formula & symmetry & case & functional & volume per atom [A^3/atom] & lab value \\
\hline
HgInAlTe4 & I-4 & - & DFT (PBEsol) & 32.7 & - \\
AlBNP & P$\bar{6}$m2, No. 187 & - & PBEsol+D3 & 14.8 & - \\
Co$_3$Al$_3$Si$_4$ & Im$\bar{3}$m, No. 229 & - & DFT (PBE) & 13.3 & - \\
BiFeO3 & R3m & - & PET-OMat-S (machine-learned potential) & 13.5 & BiFeO3 (R3c): volume = 12.40 Å³/atom (10 K, diffraction) \\
Ta$_3$WC$_4$ & C2/c, No. 15 & +1.6% uniaxial strain along [100] & DFT-LDA & 10.7 & - \\
PtCo$_2$NiSi$_8$ & C2/m, No. 12 & - & GFN1-xTB (tight binding) & 14.9 & - \\
TiMoIr3Co3 & P-4m2 & - & MACE-MPA-0 (machine-learned potential) & 13.3 & - \\
ordered BaZr$_{0.5}$Ti$_{0.5}$O$_3$ & P4mm, No. 99 & +1.5% biaxial strain in the (001) plane & DFT (PBEsol) & 14.0 & - \\
ordered Hf$_{0.2}$Ti$_{0.8}$N & R$\bar{3}$m, No. 166 & -0.75% uniaxial strain along [11-20] & DFT (PBE) & 10.0 & - \\
ordered Ba$_{0.5}$Sr$_{0.5}$Hf$_{0.5}$Zr$_{0.5}$O$_3$ & Pmmm, No. 47 & - & DFT (PBE) & 14.7 & - \\
Sb2 Se1 Te1 Zr2 & P21/m, no. 11 & at 3 GPa & DFT (r2SCAN) & 23.4 & - \\
WSeTe & P$\bar{6}$m2, No. 187 & -0.75% biaxial strain in the (0001) plane & MACE-MPA-0+D3(BJ) (machine-learned potential) & 22.1 & - \\
Y$_3$Sc$_2$InN$_6$ & P3m1, No. 156 & - & DFT (PBEsol) & 13.0 & - \\
Zr & Fm$\bar{3}$m, No. 225 & - & DFT (PBE) & 23.2 & Zr (Im-3m): volume = 23.72 Å³/atom (diffraction) \\
antifluorite Mg$_2$Sn & Fm$\bar{3}$m, No. 225 & - & DFT (PBEsol) & 25.6 & volume = 25.80 Å³/atom (diffraction) \\
ordered PbHf$_{0.5}$Ti$_{0.5}$O$_3$ & I4mm, No. 107 & - & DFT (r2SCAN) & 13.3 & - \\